Calculated properties

compound, symmetry, case, experiment, method, result
ScMg2Se3F, P-6m2, +1.5% biaxial strain in the (0001) plane, -, DFT-PBEsol, a 3.845 Å; c-axis lattice parameter 10.10 Å; ρ 4.489 g/cm³; average distance from each atom to its closest neighbor 2.573 Å; shortest bond length from Sc to its first coordination sphere 2.220 Å; longest Sc bond length in the first coordination shell 2.220 Å
ordered W0.25Mo0.75C, "Pmm2, #25", +2.4% (001) biaxial strain, -, DFT (r2SCAN), a 2.892 Å; lattice parameter b 5.974 Å; c-axis lattice parameter 4.980 Å; ρ 10.03 g/cm³; average distance from each atom to its closest neighbor 2.209 Å; shortest bond length from C to its first coordination sphere 2.203 Å
Zr3TiO8, C222, -0.75% biaxial strain in the (100) plane, -, DFT-PBEsol, a 5.620 Å; lattice parameter b 10.35 Å; c-axis lattice parameter 5.535 Å; ρ 4.637 g/cm³; average distance from each atom to its closest neighbor 2.006 Å; shortest bond length from Ti to its first coordination sphere 1.955 Å
FePtPdNi, "Pmmm, #47", -1.5% (010) biaxial strain, -, DFT-PBEsol, a 3.565 Å; lattice parameter b 3.851 Å; c-axis lattice parameter 3.750 Å; ρ 13.42 g/cm³; average distance from each atom to its closest neighbor 2.587 Å; shortest bond length from Pt to its first coordination sphere 2.587 Å
NbMn2, P63/mmc, -, "a = 4.89, c = 7.997 Å (C14 Laves, MgZn2-type, 300 K, single crystal XRD)", DFT-PBE, a 4.808 Å; c-axis lattice parameter 7.892 Å; ρ 8.526 g/cm³; average distance from each atom to its closest neighbor 2.511 Å; shortest bond length from Mn to its first coordination sphere 2.336 Å; longest Mn bond length in the first coordination shell 2.472 Å
CuGaBTe4, I-4, -, -, DFT-PBE, a 5.549 Å; c-axis lattice parameter 12.08 Å; ρ 5.843 g/cm³; average distance from each atom to its closest neighbor 2.397 Å
La3Ni5HfO14, P321, -, -, PBE+U, a 8.306 Å; c-axis lattice parameter 5.165 Å
AuGaSSe, "Cm, #8", -1% (001) biaxial strain, -, r2SCAN+D3(BJ), a 10.07 Å; lattice parameter b 4.299 Å; c-axis lattice parameter 4.115 Å; ρ 7.062 g/cm³; average distance from each atom to its closest neighbor 2.372 Å; shortest bond length from Ga to its first coordination sphere 2.313 Å
antimony telluride, -, free-standing 2D crystal, -, DFT-PBE, a 4.312 Å; average distance from each atom to its closest neighbor 3.054 Å; out-of-plane distance between the outermost atoms 7.409 Å
W6C5, "C2/m, #12", +1% uniaxial strain parallel to [100], -, DFT (LDA), a 5.300 Å; lattice parameter b 9.066 Å; c-axis lattice parameter 5.215 Å; ρ 16.35 g/cm³; average distance from each atom to its closest neighbor 2.135 Å; shortest bond length from W to its first coordination sphere 2.113 Å
KFeV2O6, "P4mm, #99", -, -, PBE+U, a 5.405 Å; c-axis lattice parameter 5.063 Å
ordered In0.6Ga0.4Sb, "Cm, #8", -, -, DFT (r2SCAN), a 14.95 Å; lattice parameter b 4.516 Å; c-axis lattice parameter 11.07 Å; ρ 5.570 g/cm³; average distance from each atom to its closest neighbor 2.730 Å; β angle of the conventional unit cell 119.4 degrees
TaWMo2Se8, "P3m1, #156", +1% (0001) biaxial strain, -, PBE+D3(BJ), a 3.350 Å; c-axis lattice parameter 25.30 Å; ρ 8.026 g/cm³; average distance from each atom to its closest neighbor 2.553 Å; shortest bond length from Mo to its first coordination sphere 2.542 Å; longest Mo bond length in the first coordination shell 2.543 Å
LiZn3B, "P6/mmm, #191", -, -, DFT-PBE, a 5.294 Å; c-axis lattice parameter 5.729 Å; ρ 5.108 g/cm³; average distance from each atom to its closest neighbor 2.332 Å; shortest bond length from Li to its first coordination sphere 2.865 Å; longest Li bond length in the first coordination shell 3.083 Å
antimony trisulfide, -, free-standing 2D crystal, -, DFT-PBEsol, a 3.865 Å; average distance from each atom to its closest neighbor 2.696 Å; out-of-plane distance between the outermost atoms 6.470 Å; shortest bond length from S to its first coordination sphere 2.654 Å; longest S bond length in the first coordination shell 2.866 Å
ordered Ba0.5Ca0.5F2, "R-3m, #166", -, -, DFT-PBEsol, a 4.129 Å; c-axis lattice parameter 19.96 Å; ρ 4.282 g/cm³; average distance from each atom to its closest neighbor 2.407 Å; shortest bond length from Ba to its first coordination sphere 2.596 Å; longest Ba bond length in the first coordination shell 2.662 Å
ScCrH2, Pmmm, +1% uniaxial strain along [001], -, DFT-PBEsol, a 2.968 Å; lattice parameter b 3.167 Å; c-axis lattice parameter 4.275 Å; ρ 4.091 g/cm³; average distance from each atom to its closest neighbor 1.814 Å; shortest bond length from H to its first coordination sphere 1.758 Å
silver thioarsenite, "R3c, #161", -3.6% (0001) biaxial strain, "unstrained Ag3AsS3 (R3c): a = 10.816, c = 8.695 Å (299 K, powder XRD); unstrained Ag3AsS3 (proustite, R3c): density 5.5 g/cm³", DFT (r2SCAN), a 10.33 Å; c-axis lattice parameter 9.769 Å; ρ 5.459 g/cm³; average distance from each atom to its closest neighbor 2.341 Å; shortest bond length from Ag to its first coordination sphere 2.425 Å; longest Ag bond length in the first coordination shell 2.433 Å
ZrCo3B3C, "P6_3/m, #176", -, -, DFT-PBE, a 7.176 Å; c-axis lattice parameter 3.244 Å
ordered GaP0.2As0.8, "I-4, #82", +0.75% (001) biaxial strain, -, DFT-PBE, a 9.076 Å; c-axis lattice parameter 5.662 Å; ρ 4.837 g/cm³; average distance from each atom to its closest neighbor 2.448 Å; shortest bond length from As to its first coordination sphere 2.488 Å; longest As bond length in the first coordination shell 2.496 Å
TiMo2ReS8, "P3m1, #156", -, -, PBE+D3(BJ), a 3.195 Å; c-axis lattice parameter 23.64 Å; ρ 5.422 g/cm³; average distance from each atom to its closest neighbor 2.399 Å; shortest bond length from Re to its first coordination sphere 2.383 Å; longest Re bond length in the first coordination shell 2.393 Å
Cd3Sn5O8, "P4mm, #99", -, -, PBE+D3(BJ), a 4.042 Å; c-axis lattice parameter 17.23 Å; ρ 6.247 g/cm³; average distance from each atom to its closest neighbor 2.240 Å
Al2O3, C2/m, at 7.5 GPa, "Al2O3 (C2/m): a = 11.854, b = 2.904, c = 5.622 Å (neutron powder diffraction, on the paper's own axes); Al2O3 (θ, monoclinic, C2/m) at ambient pressure: density 3.56 g/cm³", DFT-PBEsol, a 11.60 Å; lattice parameter b 2.889 Å; c-axis lattice parameter 5.594 Å; ρ 3.726 g/cm³; average distance from each atom to its closest neighbor 1.774 Å; shortest Al–X distance (X any atom) 1.748 Å
Zn2VSeO7, "P2_1, #4", -, -, PBE+U, a 5.329 Å; lattice parameter b 8.936 Å; c-axis lattice parameter 6.649 Å; β angle of the conventional unit cell 100.3 degrees
Ga3PAsSb, "Cm, #8", -, -, DFT-PBE, a 13.63 Å; lattice parameter b 4.114 Å; c-axis lattice parameter 5.813 Å; ρ 4.920 g/cm³; average distance from each atom to its closest neighbor 2.456 Å; β angle of the conventional unit cell 115.2 degrees
NaLiTaNbO6, C2, -1% uniaxial strain along [001], -, DFT-PBE, a 5.178 Å; lattice parameter b 9.755 Å; c-axis lattice parameter 5.320 Å; ρ 5.006 g/cm³; average distance from each atom to its closest neighbor 2.002 Å; shortest bond length from Ta to its first coordination sphere 1.961 Å
LiCoHf2F11, C2/m, -, -, PBE+U, a 8.896 Å; lattice parameter b 6.642 Å; c-axis lattice parameter 7.811 Å; β angle of the conventional unit cell 116.9 degrees
Ba3HfTi2O9, "Cmm2, #35", -, -, DFT-PBEsol, a 5.687 Å; lattice parameter b 17.06 Å; c-axis lattice parameter 4.131 Å; ρ 6.877 g/cm³; average distance from each atom to its closest neighbor 2.112 Å
TiMoAl6, P4/mmm, -1% uniaxial strain along [001], -, DFT-PBE, a 3.820 Å; c-axis lattice parameter 8.399 Å; ρ 4.141 g/cm³; average distance from each atom to its closest neighbor 2.701 Å; shortest bond length from Al to its first coordination sphere 2.701 Å; longest Al bond length in the first coordination shell 2.848 Å
MgZn3O4, P3m1, -2% uniaxial strain along [0001], -, DFT-PBEsol, a 3.273 Å; c-axis lattice parameter 10.16 Å; ρ 5.013 g/cm³; average distance from each atom to its closest neighbor 1.970 Å; shortest bond length from O to its first coordination sphere 1.961 Å; longest O bond length in the first coordination shell 1.986 Å
cesium aluminate, "Fd-3m, #227", -, a = 8.098 Å (diffraction), DFT-PBEsol, a 8.121 Å; ρ 4.760 g/cm³; average distance from each atom to its closest neighbor 2.160 Å
ordered Nb0.5Ta0.5W, "P2/m, #10", -, -, DFT (r2SCAN), a 2.805 Å; lattice parameter b 4.554 Å; c-axis lattice parameter 5.340 Å; ρ 15.85 g/cm³; average distance from each atom to its closest neighbor 2.787 Å; β angle of the conventional unit cell 99.89 degrees